Calculated properties

Task: estimate the DFT (r2SCAN) result for zinc monoxide (ZnO) (P6_3mc) (wurtzite structure, in shear on (11-20) along [0001], other stresses relaxed) (remark: on a k-mesh that may miss the band edges; past the first instability in r2SCAN).
Answer: calculated band gap (at 28% shear strain) 0.99 eV, calculated band gap (at 29.4% shear strain) 0.99 eV, calculated band gap (at 31.5% shear strain) 1.02 eV and calculated band gap (at 35% shear strain) 1.13 eV

Q: What does DFT (r2SCAN) give for LiNbO3 (R3c) (LiNbO3-type structure, in tension along [10-11], other stresses relaxed) (remark: on a k-mesh that may miss the band edges)?
A: The calculated band gap (at 8.8% tensile strain) is 3.95 eV.

Task: estimate the hybrid DFT (HSE06) result for the Σ19 (532)[-111] symmetric tilt grain boundary in diamond-cubic Si (remark: from thin grains and few k-points, so it can be tenths of an eV off).
Answer: calculated band gap 1.46 eV, highest occupied level relative to the bulk valence band maximum -0.11 eV and lowest empty level relative to the bulk conduction band minimum 0.22 eV

Task: estimate the HSE06 on r²SCAN geometries result for an ordered alloy with As on 1 of 8 N sites in AlN (P63mc) (wurtzite structure, neutral Al8N7As cell of symmetry P3m1, in shear on (10-10) along [-12-10], other stresses relaxed) (remark: on a coarse k-mesh that may miss the band edges).
Answer: band gap (from the highest filled to the lowest empty level, so zero if the guest adds carriers, at r2SCAN's highest stress) 3.00 eV

Q: What does DFT (r2SCAN) give for the Σ19 (331)[1-10] symmetric tilt grain boundary in diamond-cubic Ge (remark: from thin grains and few k-points, so it can be tenths of an eV off)?
A: The calculated band gap is 0.28 eV.

Q: What does DFT (r2SCAN) give for gallium monoarsenide (GaAs) (F-43m) (in shear on (110) along [1-10], other stresses relaxed) (remark: on a k-mesh that may miss the band edges)?
A: The calculated band gap (at 17.5% shear strain) is 0.29 eV, the calculated band gap (at 21% shear strain) is 0.00 eV, the calculated band gap (at 24.5% shear strain) is 0.00 eV, the calculated band gap (at 28% shear strain) is 0.00 eV, the calculated band gap (at 31.5% shear strain) is 0.00 eV and the calculated band gap (at 35% shear strain) is 0.00 eV.

Q: What does G₀W₀@r²SCAN give for free-standing monolayer TiS3?
A: The calculated band gap is 1.37 eV.

Task: estimate the dielectric-dependent range-separated hybrid r²SCAN result for free-standing monolayer GaSe.
Answer: calculated band gap 3.74 eV

Q: What does HSE06 on r²SCAN geometries give for BaTiO3 (P4mm) (tetragonal perovskite structure, in tension along [100], other stresses relaxed) (remark: in r2SCAN the structure is unstable, or nearly so, even before it's strained; on a coarse k-mesh that may miss the band edges)?
A: The band gap (at r2SCAN's highest stress) is 2.79 eV.

Task: estimate the DFT (r2SCAN) result for cleavage fracture on (10-10) planes in gallium mononitride (GaN) (P6_3mc) (wurtzite structure, cut between atomic planes 1.84 Å apart, with Ga and N outermost on both sides) (remark: on a k-mesh that may miss the band edges).
Answer: calculated band gap (at a rigid opening of 1.4 Å) 1.26 eV, calculated band gap (at a rigid opening of 1.9 Å) 1.03 eV, calculated band gap (at a rigid opening of 2.6 Å) 0.91 eV and calculated band gap (at a rigid opening of 3.6 Å) 0.89 eV

Task: estimate the HSE06 on r²SCAN geometries result for lithium metatantalate (LiTaO3) (R3c) (LiNbO3-type structure, in shear on (11-20) along [1-100], other stresses relaxed) (remark: past the first instability in r2SCAN; on a coarse k-mesh that may miss the band edges).
Answer: band gap (at r2SCAN's highest stress) 5.05 eV

Task: estimate the DFT (r2SCAN) result for trisilicon tetranitride (Si3N4) (P6_3/m) (β-Si3N4-type structure, in tension along [10-11], other stresses relaxed) (remark: on a coarse k-mesh that may miss the band edges).
Answer: band gap (at r2SCAN's highest stress) 1.80 eV

Q: What does hybrid DFT (HSE06) give for the Σ19 (331)[1-10] symmetric tilt grain boundary in rock-salt MgO (remark: from thin grains and few k-points, so it can be tenths of an eV off)?
A: The calculated band gap is 4.77 eV, the highest occupied level relative to the bulk valence band maximum is 0.01 eV and the lowest empty level relative to the bulk conduction band minimum is -1.77 eV.

Q: What does HSE06 on r²SCAN geometries give for lanthanum sesquioxide (La2O3) (P-3m1) (A-type structure, in shear on (10-11) along [-12-10], other stresses relaxed) (remark: the indices depend on the axes' setting, which may be turned 180° about c from the usual one; on a coarse k-mesh that may miss the band edges)?
A: The band gap (at r2SCAN's highest stress) is 5.00 eV.

Q: What does DFT (r2SCAN) give for cleavage fracture on (211) planes in common salt (NaCl) (Fm-3m) (cut between atomic planes 1.14 Å apart, with Na and Cl outermost on both sides) (remark: on a k-mesh that may miss the band edges)?
A: The calculated band gap (at a rigid opening of 0.15 Å) is 5.95 eV, the calculated band gap (at a rigid opening of 0.3 Å) is 5.83 eV, the calculated band gap (at a rigid opening of 0.45 Å) is 5.66 eV, the calculated band gap (at a rigid opening of 0.6 Å) is 5.48 eV, the calculated band gap (at a rigid opening of 0.8 Å) is 5.22 eV and the calculated band gap (at a rigid opening of 0.85 Å) is 5.15 eV.

Q: What does DFT (r2SCAN) give for hafnium(IV) oxide (HfO2) (P2_1/c) (baddeleyite structure, axes a < b < c, β = 100°, in shear on (011) along [100], other stresses relaxed) (remark: on a coarse k-mesh that may miss the band edges)?
A: The band gap (at r2SCAN's highest stress) is 4.64 eV.

Q: What does HSE06 on r²SCAN geometries give for aluminium arsenide (AlAs) (F-43m) (in tension along [100], other stresses relaxed) (remark: on a coarse k-mesh that may miss the band edges)?
A: The band gap (at r2SCAN's highest stress) is 0.00 eV.

Task: estimate the hybrid DFT (HSE06) result for the (102) TB in monoclinic ZrO2 (remark: from thin grains and few k-points, so it can be tenths of an eV off).
Answer: calculated band gap 5.37 eV, highest occupied level relative to the bulk valence band maximum -0.04 eV and lowest empty level relative to the bulk conduction band minimum 0.10 eV

Q: What does DFT (r2SCAN) give for cleavage along a (01-12) plane decorated with H interstitials in aluminum(III) oxide (Al2O3) (R-3c) (corundum-type structure, 8.2 H per nm² or 2 per primitive cell of the plane, neutral cell, cut between atomic planes 1.35 Å apart, with O outermost on both sides) (remark: on a k-mesh that may miss the band edges)?
A: The calculated band gap (at a rigid opening of 0.25 Å) is 6.16 eV, the calculated band gap (at a rigid opening of 0.39 Å) is 5.89 eV, the calculated band gap (at a rigid opening of 0.45 Å) is 5.77 eV, the calculated band gap (at a rigid opening of 0.65 Å) is 5.32 eV, the calculated band gap (at a rigid opening of 0.9 Å) is 4.77 eV and the calculated band gap (at a rigid opening of 1.4 Å) is 3.98 eV.

Q: What does DFT (r2SCAN) give for cleavage fracture on (110) planes in gallium monophosphide (GaP) (F-43m) (cut between atomic planes 1.93 Å apart, with Ga and P outermost on both sides) (remark: on a k-mesh that may miss the band edges)?
A: The calculated band gap (at a rigid opening of 1.4 Å) is 1.08 eV, the calculated band gap (at a rigid opening of 1.9 Å) is 0.88 eV, the calculated band gap (at a rigid opening of 2.6 Å) is 0.80 eV and the calculated band gap (at a rigid opening of 3.6 Å) is 0.79 eV.

Task: estimate the hybrid DFT (HSE06) result for the (-203) twin grain boundary of β-Ga2O3 (remark: from thin grains and few k-points, so it can be tenths of an eV off; the two grains' band edges are offset, which narrows the gap; may depend on the cell's size).
Answer: calculated band gap 3.39 eV, highest occupied level relative to the bulk valence band maximum 0.46 eV and lowest empty level relative to the bulk conduction band minimum -0.27 eV

Task: estimate the hybrid DFT (HSE06) result for the (112)[1-10] symmetric tilt grain boundary in rutile SnO2 (remark: from thin grains and few k-points, so it can be tenths of an eV off).
Answer: calculated band gap 2.44 eV, highest occupied level relative to the bulk valence band maximum 0.25 eV and lowest empty level relative to the bulk conduction band minimum -0.21 eV

Experiment gives undoped TiSi2 (Fddd) a band gap of 0 eV (a metal, no gap).
Task: estimate the DFT (r2SCAN) result for an unsupported Ø 0.58 nm nanowire with [100] axial orientation, made of titanium disilicide (TiSi2) (Fddd) (with a the shortest axis and c the longest, 9 atoms per repeat, as Ti3Si6) (remark: partly reconstructed from the ideal cut; magnetic here, unlike the bulk, perhaps spuriously; a lower magnetic state may have been missed).
Answer: calculated band gap 0.27 eV

Task: estimate the DFT (r2SCAN) result for C (Fd-3m) (in tension along [110], other stresses relaxed) (remark: past the first instability in r2SCAN; on a coarse k-mesh that may miss the band edges).
Answer: band gap (at r2SCAN's highest stress) 0.00 eV